Calculated properties

We ran PET-OMAD-S (machine-learned potential) on the point defect N_{i} (q = 0) in hcp Pd in P6_3/mmc, No. 194 (relative to the pure elements, supercell of 36 atoms) and found that its ΔEf is 0.76 eV.

We ran SevenNet-l3i5 (machine-learned potential) on Na3TaSb2O9 in P-3m1, No. 164 and found that its VRH shear modulus G is 106.7 GPa, its modulus of elasticity (Hill average) is 265.1 GPa, its highest Gamma-point phonon wavenumber of the calculated cell is 904.1 cm-1, its VRH Poisson's ratio is 0.242, its polycrystalline P-wave velocity is 7.442 km s⁻¹ and its speed of sound (shear waves, polycrystal) is 4.342 km s⁻¹.

We ran PBEsol+D3(BJ) on the point defect Sb_{Te} in In2Ga2Se3Te in P3m1, No. 156 (substitution level 1/4) (remark: doubtful) and found that its total spin magnetic moment of the cell is 0.182 μ_B and its max. atomic spin moment ms is 0.011 μ_B.

We ran r2SCAN+rVV10 on the (001) surface of Cd in I4/mmm, No. 139 (13.1 Å thick film) and found that its density of states N(E) averaged over approximately EF ± 0.2 eV is 0.430 states/eV per atom.

When the (11-20) surface of InGaAsSb in P3m1, No. 156 (6.4 Å thick film) is calculated with PET-OMat-S (machine-learned potential), the E_surf is 0.29 J m⁻².

We ran PBE on ScTaGa2Si2 in C2, No. 5 and found that its ΔHf is -0.27 eV/atom.

When LuInScAlO6 in R3, No. 146 is calculated with PBEsol, the electron effective mass m* is 0.42 m0.

When the (010) surface of AlB2N3 in Cc, No. 9 (12.1 Å thick film) is calculated with r2SCAN, the mean nearest-neighbor separation is 1.507 Å, the film thickness (nucleus to nucleus) is 10.27 Å and the shortest interatomic distance is 1.423 Å.

We ran LDA on the point defect C_{N} in Ga2NP in P-4m2, No. 115 (substitution level 1/8) and found that its length of lattice vector a is 3.455 Å, its cell length c is 5.032 Å, its mean dopant–neighbour distance over the 4 closest atoms is 1.991 Å and its volume change per atom is 0.111 %.

In the lab, the (110) surface of AlSb (F-43m) shows an ionisation energy of 5.22 eV ((110) face). When the (110) surface of AlSb in F-43m (10.9 Å film) is calculated with r2SCAN, the VBM depth below vacuum is 5.09 eV.

We ran LAK on a (010)-oriented film of SnO2 (~12 Å thick, outermost O replaced by S) and found that its calculated minimum direct band gap is 1.006 eV.

We ran PET-MAD-S 1.6 (machine-learned potential) on ordered Hf0.5Zr0.5C in R-3m, No. 166 and found that its atomic volume is 12.8 Å³/atom.

We ran PBE on FeCoP in Pnma and found that its density of states N(E) averaged over approximately EF ± 0.4 eV is 0.622 states/eV per atom, its DOS spin polarization near EF is -44.70 % and its max. atomic spin moment ms is 1.675 μ_B.

We ran SevenNet-l3i5 (machine-learned potential) on the (11-20) surface of NbMoN2 in P-6m2 (4.4 Å film) and found that its E_surf is 1.30 J m⁻².

We ran PBE on rutile MoO2 in P42/mnm and found that its net magnetization is 0.67 μ_B/atom.

We ran EAM (force field) on Co2PtPdNi8 in Pm and found that its bulk modulus K is 185 GPa.